CoNbO4(1 0 0) surface (No. 12), 11.5 Å thick layer; DFT (PBE); VBM depth below vacuum: 6.82 eV
ordered In0.5Al0.5N(0 1 0) surface (No. 8), 5.0 Å thick layer; BLYP+D3; VBM depth below vacuum: 4.79 eV
MoSTe (No. 160), 2D sheet, 1 monolayer; r2SCAN meta-GGA (remark: doubtful); VBM depth below vacuum: 6.06 eV
Al2NP(11-20) surface (No. 156), 5.2 Å thick layer; DFT (PBE); VBM depth below vacuum: 5.35 eV
rutile zinc(II) fluoride(1 1 0) surface, 10.0 Å thick layer; HSE06@PBE; VBM depth below vacuum: 10.09 eV
GeN2OSi(0 1 0) surface (No. 9), 5.6 Å thick layer; PBE0@PBE; VBM depth below vacuum: 7.62 eV
hexagonal gallium monophosphide(11-20) surface, 5.8 Å thick layer; DFT (PBE); VBM depth below vacuum: 5.67 eV [expt.: GaP (F-43m): ionisation energy = 6 eV (approximate)]
wurtzite cadmium monosulfide(11-20) surface (No. 186), 10.3 Å thick layer; HSE06@PBE; VBM depth below vacuum: 6.72 eV [expt.: CdS (P63mc): ionisation energy = 7.21 eV]
ordered AlP0.5Sb0.5(11-20) surface (No. 160), 8.2 Å thick layer; WC; VBM depth below vacuum: 5.24 eV
InGa2N3 (Cmc21), (100) surface, 5.0 Å film; PBE+D3(BJ); VBM depth below vacuum: 5.90 eV
wurtzite ZnO (P63mc), (10-10) surface, 11.2 Å film; PBE+D3(BJ); VBM depth below vacuum: 5.78 eV [expt.: ionisation energy = 8 eV ((10-10) face)]
ordered Si0.5Ge0.5(1 0 0) surface (No. 51), d_slab = 5.9 Å, hydrogen termination; DFT (PBEsol); VBM depth below vacuum: 4.69 eV